First-principles data

compound & space group & system & theory & remark & total (electronic + ionic) dielectric constant & experimental value \\
\hline
BeLi$_2$SnS$_4$ & I-4 & - & PBEsol & - & 8 & - \\
ordered MgS$_{0.25}$Se$_{0.5}$Te$_{0.25}$ & P-4m2 & - & LDA & - & 7 & - \\
geikielite (MgTiO$_3$) & - & - & r2SCAN & - & 18 & static permittivity 16 (microwave circulator material) \\
cubic AlAs & - & uniaxially strained by +1.5% along [110] & r2SCAN & - & 10 & unstrained AlAs (F-43m): static permittivity 10.06 (300 K, derived from the measured refractive index) \\
CaCdZn$_2$Te$_4$ & P-4m2 & - & PBEsol & doubtful & 11 & - \\
LiNbO$_2$ & P6$_3$/mmc & - & r2SCAN+D3(BJ)-ATM & - & 14 & - \\
LiGeP & P3m1 & - & PBEsol & - & 24 & - \\
K2SCl4I2 & I4/m & - & r2SCAN & - & 9 & - \\
Mg2SnSiN4 & I-42m & -4.5% uniaxial strain along [100] & r2SCAN+D3(BJ) & - & 9 & - \\
ordered Cd$_{0.25}$Hg$_{0.25}$Zn$_{0.5}$S & I-42m & - & PBEsol & doubtful & 12 & - \\
SrS$_3$ & P-42$_1$m & - & PBEsol & - & 14 & - \\
HfSi2O6 & Cm & - & PBEsol & - & 14 & - \\
SnGeSi2O8 & C2/m & - & PBEsol & - & 14 & - \\
ordered Cs$_{0.5}$K$_{0.5}$TlO & Cm & - & PBEsol & - & 11 & - \\
SrCO$_3$ & R3m & - & PBEsol & - & 8 & SrCO3 (strontianite, Pnma): static permittivity 8.85 (at 1 MHz) \\
Ca$_2$GeSe$_3$ & P-3m1 & - & PBEsol & - & 34 & - \\